Calculated properties

Compound & Symmetry & Case & observed & Theory & Bulk modulus K [GPa] \\
\hline
Ce2GaSb4As & Cmmm, No. 65 & - & - & PET-OMat-S (machine-learned potential) & 58 \\
W7Co & Im-3m, No. 229 & - & - & EAM (force field) & 269 \\
Pd5Ge2Si3 & C2/m & - & - & MACE-MPA-0 (machine-learned potential) & 78 \\
cubic PbZrO3 & Pm-3m, No. 221 & - & PbZrO3 (orthorhombic (I), Pbam): bulk modulus = 154 GPa (K0' fixed at 4, Birch-Murnaghan fit, X-ray diffraction) & LAK & 164 \\
GeHgSTe & P4/mmm & - & - & PET-MAD-S 1.6 (machine-learned potential) & 61 \\
Zn2HgS2Se & P3m1, No. 156 & - & - & MACE-MPA-0 (machine-learned potential) & 54 \\
In3AlAs4 & Pmm2, No. 25 & - & - & r2SCAN+D3(BJ) & 65 \\
SiGe & Cm, No. 8 & - & - & Tersoff (force field) & 86 \\
HgZn3SeSTe2 & Cm, No. 8 & - & - & PET-OMat-S (machine-learned potential) & 45 \\
Ti2PdAg & Pmm2, No. 25 & - & - & EAM (force field) & 125 \\
Ba2ScSbO6 & P4/mmm & - & - & SevenNet-l3i5 (machine-learned potential) & 122 \\
RuSi & P213 & on the lattice of CoSi & - & DFT (PBE) & 522 \\
SnPtS3Se & Ima2 & - & - & SevenNet-0 (machine-learned potential) & 26 \\
InGa2AlO6 & R3, No. 146 & - & - & DFT-LDA & 222 \\
ZrSiO4 & F-43m & - & ZrSiO4 (zircon, tetragonal, I41/amd): bulk modulus = 230 GPa (earlier measurement) & DFT (PBEsol) & 107 \\
BiSbSTe2 & R3m & - & - & DFT-LDA & 56 \\